{"compound": "Pt₂Mg₅Ba", "space_group": "#71", "method": "PBEsol", "volume [Å³/atom]": 23}
{"compound": "Ba₂GeO₄ (barium orthogermanate)", "space_group": "#11", "method": "r2SCAN", "volume [Å³/atom]": 18}
{"compound": "SnZr₂", "space_group": "#194", "method": "PET-OMat-S (machine-learned potential)", "volume [Å³/atom]": 22}
{"compound": "K₂RbI₃", "space_group": "#164", "method": "HSE06", "volume [Å³/atom]": 48}
{"compound": "Ru3Ga", "space_group": "P63/mmc", "method": "PBEsol", "volume [Å³/atom]": 14}
{"compound": "ZnHg₄CdS₆", "space_group": "#8", "method": "PBEsol", "volume [Å³/atom]": 24}
{"compound": "MoW₂Ta", "space_group": "#71", "method": "EAM (force field)", "volume [Å³/atom]": 16}
{"compound": "SrInAlTe4", "space_group": "P4/nbm", "method": "HSE06", "volume [Å³/atom]": 35}
{"compound": "BiSn₂SbSe₂S₃", "space_group": "#8", "method": "PBEsol", "volume [Å³/atom]": 26}
{"compound": "Ag2PdO2", "space_group": "C2/m", "method": "MACE-MPA-0 (machine-learned potential)", "volume [Å³/atom]": 14, "experiment": "Ag2PdO2 (Immm): volume = 13.56 Å³/atom (diffraction)"}
{"compound": "Sn₂Ti₂ZrHfS₁₂", "space_group": "#1", "method": "r2SCAN+D3(BJ)", "volume [Å³/atom]": 22}
{"compound": "Ni₂TaTe₂", "space_group": "#62", "method": "r2SCAN+D3(BJ)", "volume [Å³/atom]": 20, "experiment": "volume = 19.68 Å³/atom (diffraction)"}
{"compound": "Al₄Se₅S", "space_group": "#8", "method": "HSE06+D3(BJ)", "volume [Å³/atom]": 21}
{"compound": "Mo₂SSe₂Te", "space_group": "#8", "method": "r2SCAN+D3(BJ)", "volume [Å³/atom]": 21}
{"compound": "RuCr₄", "space_group": "#87", "method": "PBEsol", "volume [Å³/atom]": 12}
{"compound": "RuSbS", "space_group": "P21", "method": "r2SCAN", "volume [Å³/atom]": 19}
{"compound": "ZnAgRbS₂", "space_group": "#67", "method": "HSE06", "volume [Å³/atom]": 26}
{"compound": "Sn₂PdSc₃", "space_group": "#123", "method": "r2SCAN", "volume [Å³/atom]": 21}
{"compound": "Sc5ZrRu6", "space_group": "Immm", "method": "PBEsol", "volume [Å³/atom]": 16}
{"compound": "GaCu₄Gd", "space_group": "#216", "method": "r2SCAN", "volume [Å³/atom]": 15}
{"compound": "InAlTe3", "space_group": "R3m", "method": "rVV10", "volume [Å³/atom]": 30}
{"compound": "SnZnPSb", "space_group": "#9", "method": "PBEsol", "volume [Å³/atom]": 26}
{"compound": "PtIr₅", "space_group": "#123", "method": "r2SCAN+SOC", "volume [Å³/atom]": 14}
{"compound": "Mg3ZnV2O8", "space_group": "R-3m", "method": "MACE-MPA-0 (machine-learned potential)", "volume [Å³/atom]": 11}